Computed values

Calculations on InAl₃Sb₄ (space group R3m, no. 160) with PET-OMat-S (machine-learned potential) yield a cell volume per atom of 32 A^3/atom. With MACE-MPA-0 (machine-learned potential), we obtain for Ni4SnSi3 (space group R3) a cell volume per atom of 13 A^3/atom. With PBE+U, we obtain for SrGeVO4 (space group Pnma) a cell volume per atom of 15 A^3/atom. With r²SCAN+D3(BJ), we obtain for TaNbW₂Se₈ (space group P-6m2, no. 187) (uniaxial [11-20] strain of -1.5%) a cell volume per atom of 21 A^3/atom. With PBE, we obtain for wurtzite InN a cell volume per atom of 16 A^3/atom. When it is measured, the volume is 15.39 Å³/atom (diffraction). Calculations on CSi₃ (space group R3m, no. 160) with PBEsol yield a cell volume per atom of 14 A^3/atom. Calculations on V₂AgO₄ (space group I4₁/amd, no. 141) (AFM stacking of FM (110) layers) with PBE yield a cell volume per atom of 12 A^3/atom. Calculations on BaTi₂HfO₆ (space group P4/mmm, no. 123) (P = 4 GPa) with MACE-MPA-0 (machine-learned potential) yield a cell volume per atom of 12 A^3/atom. With revPBE+D3(BJ), we obtain for In₂BSb₃ (space group P-3m1, no. 164) a cell volume per atom of 23 A^3/atom. With MACE-MPA-0+D3(BJ) (machine-learned potential), we obtain for AlB₇N₈ (space group Fmm2, no. 42) (remark: doubtful: it relaxed to a cell whose proportions differ from the given one's by over 8%) a cell volume per atom of 11 A^3/atom. Calculations on ScGe₂SbTe₅ (space group P3m1, no. 156) (+2.4% isotropic strain within the (0001) plane) with LDA yield a cell volume per atom of 28 A^3/atom. With MACE-MPA-0 (machine-learned potential), we obtain for Mg₂ZrSnO₆ (space group P4/mmm, no. 123) a cell volume per atom of 14 A^3/atom.